Computed values

compound  symmetry  functional  atomic volume [Å³ per atom]  observed
SrZn2GeSi  I4mm  PET-OMAD-S (machine-learned potential)  19.1  -
YLu2Sc3Pd6  Immm  PET-OMAD-S (machine-learned potential)  18.7  -
Li3VO4  P2/c  HSE06  8.4  Li3VO4 (Pmn21): volume = 10.65 Å³/atom (diffraction)
Ba2Sr8Mg  C2/m  r2SCAN  54.1  -
MgGa2HfO6  R3  r2SCAN-L  10.5  -
RhPt2Al4  C2/m  r2SCAN+SOC  15.0  -
Sr2MgS2I2  I4/mmm  MACE-MPA-0 (machine-learned potential)  29.9  -
ordered Hg0.25Zn0.75S0.5Se0.5  Pmm2  PET-OMat-S (machine-learned potential)  23.5  -
Pt3Pd2  I4/mmm  EAM (force field)  14.8  -
Pd2PtSn2  Cmc21  r2SCAN  17.9  -
delafossite PdCoO2  R-3m  PBEsol  10.1  -
PtAg8  I4/mmm  PET-OMat-S (machine-learned potential)  17.5  -